Simulation summary

monoclinic MgCu2SiSe2Te2 (C2, No. 5); hybrid DFT (HSE06); theoretical direct band gap 1.856 eV; mh* (harmonic average over directions) 0.362 m0
FrFeF6 (R-3); DFT (PBEsol); formation energy per atom -2.18 eV atom⁻¹
Fe3Ge (Fm-3m), +2.4% uniaxial strain along [111], other dimensions held; PBEsol+SOC; density of states within about 0.2 eV of the Fermi energy 0.899 states/eV per atom; highest spin moment of any atom 2.541 μ_B; largest absolute orbital contribution to an atom's magnetic moment 0.052 μ_B; vs observed: unstrained Fe3Ge (Pm-3m): ordered moment = 2.2 μB (for Fe, magnetization and Mossbauer spectroscopy)
Hf3ZrSe8 (P-3m1), at 1 GPa; r2SCAN+rVV10 (remark: without LO-TO splitting); highest phonon wavenumber at q = 0 (without LO–TO splitting) 270 cm-1
orthorhombic IrVO4 (Cmmm, No. 65); mBEEF; magnetic moment 0.14 Bohr magnetons per atom
SiP (C2/m); r2SCAN+D3(BJ); mean atomic volume 20.4 Å³/atom; vs observed: SiP (Cmc21): volume = 20.64 Å³/atom (293 K, diffraction)
hexagonal Ga2TeSe (P-6m2, No. 187), under uniaxial strain of +2.4% in the [11-20] direction; PET-OMAD-S+D3(BJ) (machine-learned potential) (remark: without LO-TO splitting); highest phonon wavenumber at q = 0 (without LO–TO splitting) 294 cm-1
orthorhombic In3As2Sb (Pmn21, No. 31); DFT (PBEsol) (remark: without LO-TO splitting); highest phonon wavenumber at q = 0 (without LO–TO splitting) 218 cm-1
Hf2ZrRh6Ga3 (Immm); DFT (r2SCAN); theoretical density 11.48 g/cm3; average nearest-neighbor distance ⟨dNN⟩ 2.717 angstrom; unit cell dimension a 4.211 angstrom; b-axis length 6.927 angstrom; length of lattice vector c 12.64 angstrom; mean bond length at the Hf site for 12-fold coordination 2.806 angstrom
tetragonal GeSi3 (P-4m2, No. 115), at 1 GPa; DFT (r2SCAN); mean atomic volume 20.5 Å³/atom
cubic GaIr2Ti (Fm-3m, No. 225), lattice parameters set to MnIr2Ga values; HSE12; theoretical band gap 0.00 eV
monoclinic CrTiNa2Se4 (P2/m, No. 10); DFT (r2SCAN); near-EF spin polarization 99.93 %; highest spin moment of any atom 3.193 μ_B
orthorhombic YCaC4 (Cmmm, No. 65); optB88-vdW; wavenumber of the lowest-lying optical phonon at the Brillouin zone centre (negative if imaginary) 88.61 cm-1
orthorhombic Co2ScHf3 (Fmm2, No. 42); CHGNet 0.3.0 (machine-learned potential); highest Γ-point phonon frequency of the simulation cell 152.8 cm-1; mixing enthalpy with respect to I4/mcm Sc2Co and I4/mcm Hf2Co 10.29 meV atom⁻¹
orthorhombic AgAu2Pd2La (Imm2, No. 44); DFT (PBEsol); density of states within about 0.4 eV of the Fermi energy 0.255 states/eV per atom; highest Γ-point phonon frequency of the simulation cell 252.2 cm-1
TaMoAs2 (Imm2), -2% biaxial strain in the (100) plane; hybrid DFT (HSE06); density of states within about 0.2 eV of the Fermi energy 0.263 states/eV per atom; mean carrier speed at the Fermi energy 6.075 10⁵ m/s
AsBi2P3 (Cm); r2SCAN+D3(BJ); mean atomic volume 25.8 Å³/atom
orthorhombic copper germanate, under uniaxial strain of -1% in the [010] direction; r2SCAN+D3(BJ) (remark: not the ground state); wavenumber of the lowest-lying optical phonon at the Brillouin zone centre (negative if imaginary) 55.99 cm-1
orthorhombic GeHf3C3Sn (Amm2, No. 38); DFT (r2SCAN); theoretical density 8.550 g/cm3; average nearest-neighbor distance ⟨dNN⟩ 2.223 angstrom; unit cell dimension a 3.558 angstrom; b-axis length 7.636 angstrom; length of lattice vector c 10.90 angstrom; average distance from the Hf site to its first coordination shell 2.174 angstrom
trigonal AlIn3N3P (P3m1, No. 156); r2SCAN+rVV10; density of states within about 0.2 eV of the Fermi energy 0.087 states/eV per atom
tetragonal MgSe2 (I4/mcm, No. 140); PET-MAD-S 1.6 (machine-learned potential); mean atomic volume 20.7 Å³/atom
tetragonal AuLa2LiO2Te2 (P-4m2, No. 115); DFT (r2SCAN) (remark: doubtful: two programs disagree under PBEsol); electron band mass 3.03 m0
rhombohedral ZnMgSr2 (R3m, No. 160); DFT (PBEsol); bulk modulus B 17 GPa
trigonal Mg7CdS5Se3 (P3m1, No. 156); DFT (PBEsol); wavenumber of the lowest-lying optical phonon at the Brillouin zone centre (negative if imaginary) 24.19 cm-1; average high-frequency dielectric constant 4.611; n∞ (orientational average) 2.147; refractive index difference ne − no -0.005
Hf6Mo2WPd3 (Cmmm); hybrid DFT (HSE06); theoretical band gap 0.00 eV
tetragonal Co2CaSiGe (I4mm, No. 107); DFT (r2SCAN); mean atomic volume 15.3 Å³/atom
rhombohedral Zn4Hg3Se7 (R3, No. 146), lattice parameters set to Cd3Zn4Se7 values; GAM; theoretical direct band gap 0.191 eV
rhombohedral B2PSb (R3m, No. 160), under uniaxial strain of +1% in the [0001] direction; DFT (PBEsol); wavenumber of the lowest-lying optical phonon at the Brillouin zone centre (negative if imaginary) 81.45 cm-1; mean phonon thermal conductivity κph at a temperature of 300 K 110.0 W m⁻¹ K⁻¹; lattice thermal conductivity κ⊥ (normal to c) at 300 K 143.2 W m⁻¹ K⁻¹; mean κ_lat of the monoisotopic crystal at T = 300 K 131.1 W m⁻¹ K⁻¹
monoclinic ZnMg2N2 (C2/m, No. 12); DFT (PBEsol) (remark: without LO-TO splitting); highest phonon wavenumber at q = 0 (without LO–TO splitting) 667 cm-1
triclinic LiC2HO2 (P-1, No. 2), under uniaxial strain of +3% in the [100] direction; DFT (r2SCAN); theoretical direct band gap 3.702 eV
trigonal Pt2NbSSe5 (P3m1, No. 156); rVV10; single-crystal elastic constant C33 36.98 GPa; single-crystal elastic constant C44 18.74 GPa; Poisson's ratio (Voigt–Reuss–Hill average) 0.257
orthorhombic PdPtTa2 (Cmmm, No. 65), (001) in-plane biaxial strain of +0.5%; DFT (r2SCAN); longest Pt bond length in the first coordination shell 2.859 angstrom; strain perpendicular to the (001) plane -0.301 %